{"compound": "CrNi2Ga2", "space_group": "P2/m", "method": "r²SCAN", "volume [Å³/atom]": 13.7}
{"compound": "SnF2", "space_group": "Pbcn", "system": "no spin", "method": "r2SCAN+rVV10", "volume [Å³/atom]": 16.4, "experimental value": "SnF2 (P212121): volume 18.11 Å³/atom (diffraction)"}
{"compound": "Mn3Si2O10", "space_group": "Pnnm", "method": "r2SCAN+U", "volume [Å³/atom]": 8.6}
{"compound": "CoRuO2(BO3)", "space_group": "P-3", "method": "r2SCAN+U", "density [g/cm³]": 5.38, "energy above competing phases [meV/atom]": 96, "states at Fermi level [per eV per atom]": 0.32}